DFT results

At the rev-vdW-DF2 level, orthorhombic SnO (tin monoxide) [Cmce] shows a direction-averaged hole mass mh (harmonic mean) of 0.882 mₑ.
According to r2SCAN, hexagonal CsBrCl2 (cesium dichlorobromide) [P63/mmc] (+1% biaxial strain in the (0001) plane) has an average electron effective mass of 2.12 mₑ.
At the r2SCAN level, tetragonal Tl2NaKCl8 [I-4] (remark: doubtful) shows a direction-averaged hole mass mh (harmonic mean) of 2.799 mₑ.
At the HSE06 level, monoclinic SnMg3Si2O8 [C2/m] shows an atomic volume of 12.1 Å^3/atom.
At the PBEsol level, trigonal PtCo3Fe2 [P-3m1] (+2.4% uniaxial strain along [0001]) shows a D(E) averaged from about 0.2 eV below to about 0.2 eV above EF of 0.817 states/eV per atom, a spin polarization around the Fermi energy of -53.53 %, a highest spin moment of any atom of 2.658 μB, a strain energy Es of 7.226 meV/atom and a tension-positive uniaxial stress of 8.304 GPa.
Experimentally, unstrained Co2Nb (Fd-3m) has a volume of 12.95 Å³/atom (diffraction). According to PBEsol, C15 Co2Nb [Fd-3m] (-3.6% uniaxial strain along [111]) has an atomic volume of 12.1 Å^3/atom.
According to HISS, rhombohedral GaMo3Nb3Ge [R3] (on the lattice of Nb3Mo3SnGe) has a computed band gap Eg of 0.00 eV.
According to SG4, rhombohedral CdHg4Se2Te3 [R3m] (remark: doubtful: it includes the strain energy of another functional's geometry) has a formation energy from the elements of -0.19 eV/atom.
According to r2SCAN, trigonal ZnCuO2 [P3m1] (+2% uniaxial strain along [1-100]) has a unit-cell edge length a of 3.232 Å, a cell length c of 5.225 Å, a volumetric mass density of 5.738 g/cm^3, an average nearest-neighbor distance of 1.944 Å, a shortest center-to-vertex distance in the Zn coordination polyhedron of 1.950 Å and a d_max from Zn to its first coordination shell of 2.009 Å.
According to AM05, tetragonal AlNa2H5 [P4/mmm] (+3.6% biaxial strain in the (110) plane) has a computed minimum direct band gap of 1.929 eV.
According to r2SCAN, monoclinic AgLaCaSe3 [P21/m] has a formation energy from the elements of -1.73 eV/atom.
According to WC, monoclinic ordered Zr0.5Ti0.5N [C2/m] has a D(E) averaged from about 0.2 eV below to about 0.2 eV above EF of 0.408 states/eV per atom.
At the optPBE-vdW level, Ca2AgBiSe4 [P2/m] shows a formation energy from the elements of -1.13 eV/atom.
At the SevenNet-0 (machine-learned potential) level, Au2SiTe3 [Cm] (remark: without LO-TO splitting) shows a highest phonon wavenumber at q = 0 (without LO–TO splitting) of 314 1/cm.
At the TASK level, monoclinic ZrHf2Sr2O8 [C2/m] (on the lattice of Ba2Hf2ZrO8) shows a direction-averaged hole mass mh (harmonic mean) of 2.836 mₑ.
At the PBEsol level, rhombohedral Ga4Zn5Li [R-3m] (remark: doubtful: it relaxed to a cell whose proportions differ from the given one's by over 8%) shows a lowest zone-center optical phonon frequency (negative if imaginary) of 24.72 1/cm.